First-principles data

When trigonal Mg2ZnO3 in P-3m1, #164 (-2% biaxial strain in the (0001) plane) is calculated with DFT-LDA, the strain energy is 9.802 meV per atom and the mean biaxial stress (tension positive) is -8.608 GPa. We ran PET-OMAD-S (machine-learned potential) on InScN2 in C2/m and found that its G_VRH is 108.0 GPa and its Young's modulus (Voigt–Reuss–Hill average) is 270.2 GPa. In the lab, BaZr0.5Sn0.5O3 (alloy, Pm-3m) at ambient pressure shows a band gap of 4.2 eV (UV-vis diffuse reflectance at room temperature). When tetragonal Ba2ZrSnO6 in P4/mmm, #123 (at 10 GPa) is calculated with GLLB-SC, the theoretical direct gap E_g,dir is 5.205 eV. Experimentally, unstrained ZnS (8-layer polytype, P63mc) has a volume of 19.71 Å³/atom (diffraction). We ran Stillinger-Weber (force field) on 8H-ZnS (-3% biaxial strain in the (0001) plane) and found that its atomic volume is 19.3 Å³/atom. Measurements on Te (P3121) find a highest zone-centre phonon of 141.2 cm⁻¹ (powder, Raman). We ran DFT (PBEsol) on t-Te (remark: without LO-TO splitting) and found that its highest-frequency Γ mode without LO–TO splitting is 125 cm^-1. In experiments on CoPt (P4/mmm) at ambient pressure, the volume is 13.34 Å³/atom (diffraction). When Bh CoPt in P-6m2, #187 (at 4 GPa) is calculated with PET-OMat-S (machine-learned potential), the atomic volume is 13.3 Å³/atom. When AlB2-type ZrB2 is calculated with DFT (r2SCAN), the lowest Γ-point phonon frequency excluding acoustic modes (imaginary reported as negative) is 454.5 cm^-1. We ran DFT (r2SCAN) on a two-dimensional (2D) nanosheet of SnS (+3% biaxial strain in its plane) (remark: doubtful: it relaxed to a cell whose proportions differ from the given one's by over 8%) and found that its theoretical direct gap E_g,dir is 2.386 eV. When RuCo3NiSi10 in Cm is calculated with PET-OMat-S (machine-learned potential) (remark: without LO-TO splitting), the highest-frequency Γ mode without LO–TO splitting is 403 cm^-1. When orthorhombic BaCuFeAs2 in F222, #22 is calculated with DFT (PBE), the mass density is 6.288 g/cm^3, the average nearest-neighbour interatomic distance is 2.645 Å, the lattice parameter along the a axis is 5.807 Å, the cell length b is 5.813 Å, the lattice parameter c is 12.72 Å and the ⟨d_NN⟩ (Cu site, 4-fold coordination) is 2.446 Å. We ran DFT (PBE) on trigonal Ga2AlP2As in P3m1, #156 and found that its single-crystal elastic constant C13 is 33.77 GPa, its single-crystal elastic constant C33 is 151.2 GPa, its single-crystal elastic constant C44 is 40.88 GPa, its Poisson's ratio (Voigt–Reuss–Hill average) is 0.239, its Vickers hardness (empirical model) is 6.989 GPa and its v_L (polycrystal) is 5.915 km s⁻¹. We ran rev-vdW-DF2+U on rhombohedral MnZrO3 in R-3, #148 (remark: doubtful) and found that its harmonic average of the effective mass of holes over crystal directions is 3.372 m0. When tetragonal ScSr2VO6 in P4/mmm, #123 is calculated with PET-OMat-S (machine-learned potential), the atomic volume is 12.8 Å³/atom. When orthorhombic Hf2CoPd2Si4 in Imm2, #44 is calculated with DFT (PBE), the mean density of states in a window of roughly ±0.2 eV centred on E_F is 0.517 states/eV per atom. We ran PBEsol+D3(BJ) on hexagonal Al5C3N in P63mc, #186 and found that its theoretical direct gap E_g,dir is 1.522 eV. When MoGeO4 in Cmmm is calculated with DFT-LDA, the atomic volume is 10.0 Å³/atom. When trigonal RhCo in P-3m1, #164 is calculated with DFT (PBEsol), the net magnetization is 0.00 μB per atom. As measured, SrZrO3 (Pnma) has a formation enthalpy of -1778.2 kJ/mol (298 K). When cubic SrZrO3 is calculated with PW91 (remark: doubtful: it includes the strain energy of another functional's geometry), the E_f is -3.44 eV atom⁻¹. When tetragonal Ti2Pt2GeSi in P-4m2, #115 (-0.75% biaxial strain in the (001) plane) is calculated with DFT (PBEsol), the strain energy is 1.240 meV per atom and the mean biaxial stress (tension positive) is -1.540 GPa. When dhcp Al in P63/mmc (+1% biaxial strain in the (0001) plane) is calculated with DFT (PBEsol), the mean density of states in a window of roughly ±0.2 eV centred on E_F is 0.405 states/eV per atom, the avg. Fermi velocity v_F is 12.97 10⁵ m/s, the strain energy is 1.619 meV per atom and the mean biaxial stress (tension positive) is 1.565 GPa. When Nb2InC MAX phase in P63/mmc (+1.5% biaxial strain in the (11-20) plane) is calculated with revTPSS, the mean density of states in a window of roughly ±0.2 eV centred on E_F is 0.457 states/eV per atom. When Mg0.5Zn0.5O (alloy) is measured, the band gap is 4.5 eV (film, metastable solid solution). When hexagonal MgZnO2 in P-6m2, #187 (+1.6% uniaxial strain along [0001], other dimensions held) is calculated with HSE06@PBE, the theoretical E_gap is 3.00 eV. We ran DFT (PBEsol) on In8GeSiO16 in P-1 (at 6 GPa) and found that its lattice parameter along the a axis is 6.306 Å, its cell length b is 6.450 Å, its lattice parameter c is 8.260 Å, its mass density is 6.627 g/cm^3 and its average nearest-neighbour interatomic distance is 1.960 Å. When monoclinic BiVTe4 in P2/m, #10 (-3.6% biaxial strain in the (001) plane, other dimensions held) is calculated with DFT (PBEsol), the theoretical E_gap is 0.00 eV. Experimentally, unstrained TiO2 (rutile, P42/mnm) has a smallest direct gap of 3.2 eV. We ran GW (G0W0 from PBE) on rutile (TiO2) (-2% biaxial strain in the (001) plane) and found that its theoretical direct gap E_g,dir is 3.272 eV. We ran MACE-MPA-0 (machine-learned potential) on Ti6IrAg in Pm-3 and found that its atomic volume is 16.0 Å³/atom. We ran GW (G0W0 from PBEsol) on wurtzite MgS and found that its theoretical E_gap is 5.06 eV. We ran DFT-LDA on hexagonal GePbC2 in P-6m2, #187 and found that its E_f is 1.65 eV atom⁻¹. Experimentally, GaN (F-43m) has a C11 of 285 GPa (4.7 K, picosecond acoustics). Experimentally, GaN (F-43m) has a Young's modulus of 293 GPa (film, Berkovich nanoindentation), a C12 of 149 GPa (film, 515 nm, 295 K, surface Brillouin scattering) and a C44 of 157.7 GPa (film, 515 nm, 295 K, surface Brillouin scattering). Experimentally, GaN (P63mc) has a shear modulus of 123 GPa (isotropic average of measured elastic constants). We ran DFT (r2SCAN) on zinc-blende GaN and found that its G_VRH is 113.2 GPa, its Young's modulus (Voigt–Reuss–Hill average) is 285.3 GPa, its single-crystal elastic constant C11 is 284.8 GPa, its single-crystal elastic constant C12 is 154.7 GPa and its single-crystal elastic constant C44 is 164.1 GPa. Experiment gives Sb2S3 (orthorhombic stibnite, Pnma) a band gap of 1.7 eV (single crystal, optical absorption). When Sb2S3 in P-3m1 is calculated with GW (G0W0 from PBE), the theoretical E_gap is 0.56 eV. When BaSnF4 in P21 (on the lattice of PbSnF4) is calculated with DFT (PBE) (remark: doubtful), the average nearest-neighbour interatomic distance is 2.296 Å. We ran BLYP on CaZrBi2 in R-3m and found that its mean density of states in a window of roughly ±0.2 eV centred on E_F is 0.272 states/eV per atom and its avg. Fermi velocity v_F is 4.651 10⁵ m/s.